{"compound": "monoclinic indium(II) selenide", "space_group": "C2/m", "expt.": "InSe (gamma (layered), R3m): highest zone-centre phonon = 227 cm⁻¹ (Raman)", "method": "DFT-LDA", "remark": "without LO-TO splitting", "highest Γ-point phonon frequency [cm-1]": 219}